DFT results

Q: What does GGA-PBE give for Ir2Ca2Si (C2/c)?
A: The heat of formation is -0.7 eV per atom.

Task: estimate the r²SCAN result for RuLi2Si (F-43m).
Answer: heat of formation -0.3 eV per atom

Q: What does HSE06+D3 give for AuKCO3 (Cmmm)?
A: The heat of formation is -1.3 eV per atom.

Task: estimate the r²SCAN result for NiUSi (Pnma).
Answer: heat of formation -0.5 eV per atom

Task: estimate the r2SCAN+rVV10 result for MnPbI4 (P2/m).
Answer: heat of formation -0.8 eV per atom

Task: estimate the r²SCAN result for PtIrMn (I4mm).
Answer: heat of formation -0.3 eV per atom

Task: estimate the GGA-PBE result for FeTa2 (Fddd).
Answer: heat of formation -0.1 eV per atom

Q: What does r²SCAN give for Ag2BaGeS4 (I-42m)?
A: The heat of formation is -0.9 eV per atom.

Task: estimate the r²SCAN result for GdSrH4 (P4/mmm).
Answer: heat of formation -0.7 eV per atom

Task: estimate the r2SCAN+U result for Ba2MnFeO6 (P-3m1).
Answer: heat of formation -2.4 eV per atom

Task: estimate the r2SCAN+rVV10 result for ZnMn4MgAs4 (I-42m).
Answer: heat of formation -0.4 eV per atom

Q: What does r2SCAN+U give for BaY2CoO5 (Immm)?
A: The heat of formation is -3.1 eV per atom.

Task: estimate the r²SCAN result for PdSrLiH3 (P6_3/mmc).
Answer: heat of formation -0.5 eV per atom

Q: What does r2SCAN+U give for CoPO4·H2O (P-1)?
A: The heat of formation is -1.7 eV per atom.

Q: What does r²SCAN give for SbOF (antimony(III) oxyfluoride) (Pca2_1)?
A: The heat of formation is -1.9 eV per atom.

Task: estimate the r²SCAN result for NaYF4 (sodium yttrium fluoride) (I4_1/amd).
Answer: heat of formation -4.0 eV per atom
In experiments on NaYF4 (alloy, P-6), the formation enthalpy is -2311 kJ/mol, or -3.992 eV/atom (298 K, oxide melt solution calorimetry).